DFT results

Compound & Symmetry & System & measured & Method & Remark & Result \\
\hline
NiCu & Pm$\bar{3}$m, #221 & - & - & PBEsol & doubtful & DOS within ~0.2 eV of E$_F$ 1.215 states/eV per atom; spin polarisation near the Fermi level -44.37 % \\
Ba$_2$ZrTiSe$_6$ & P$\bar{3}$m1, #164 & - & - & PBE & doubtful: it includes the strain energy of another functional's geometry & heat of formation -1.5 eV/atom \\
In$_2$P$_3$ & C2/m, #12 & - & - & PBEsol & - & theoretical bandgap energy 0.0 eV \\
Ruddlesden-Popper Sr2ZrO4 & I4/mmm & +0.8% biaxial strain in the (001) plane & - & rigid-ion Morse (force field) & - & energy relative to the unstrained structure 1.899 meV atom⁻¹; mean in-plane stress (negative in compression) 2.362 GPa \\
B2AlN3 & P3m1 & - & - & MACE-MPA-0 (machine-learned potential) & - & V/N 7 Å³ per atom \\
Sc$_2$GeSiO$_7$ & Cm, #8 & - & - & PBEsol & - & heat of formation -2.9 eV/atom \\
cubic ScN & - & under biaxial strain of +2.4% in the (001) plane & unstrained ScN (Fm-3m): volume = 10.94 Å³/atom (diffraction) & LAK & - & V/N 12 Å³ per atom \\
InGaPSb & I-4m2 & - & - & PBE & - & V/N 28 Å³ per atom \\
K$_3$Gd$_3$AlAs$_4$ & P6$_3$mc, #186 & - & - & PBE+U & - & heat of formation -0.7 eV/atom \\
hexagonal Y$_2$O$_3$ & P$\bar{3}$m1, #164 & under biaxial strain of -0.5% in the (0001) plane & unstrained Y2O3 (Ia-3): band gap = 5.6 eV (approximate) & PBEsol & - & theoretical lowest direct bandgap 4.323 eV \\
Na$_3$PBr$_6$ & Fm$\bar{3}$m, #225 & under 1 GPa & - & SevenNet-0 (machine-learned potential) & - & V/N 30 Å³ per atom \\
CuAu-ordered GaAlN$_2$ & P$\bar{4}$m2, #115 & under biaxial strain of -0.5% in the (110) plane & - & GW (G0W0@PBE) & - & theoretical bandgap energy 3.9 eV \\
In$_2$SeS & - & 2D sheet, biaxial in-plane strain ε = -1.2% & - & PBE & - & lowest zone-centre optic mode frequency (negative when imaginary) 34.56 cm^-1 \\
MgZnO$_2$ & P3m1, #156 & under biaxial strain of +3% in the (0001) plane & - & PBE & - & V/N 13 Å³ per atom \\
rock-salt TiN & Fm$\bar{3}$m, #225 & uniaxially strained by +0.8% along [001] & - & PET-MAD-S 1.6 (machine-learned potential) & - & energy relative to the unstrained structure 0.857 meV atom⁻¹; uniaxial stress (tension positive) 3.738 GPa \\
Li$_5$Mn$_7$O$_{12}$ & C2, #5 & - & - & PBE+U & - & heat of formation -2.1 eV/atom \\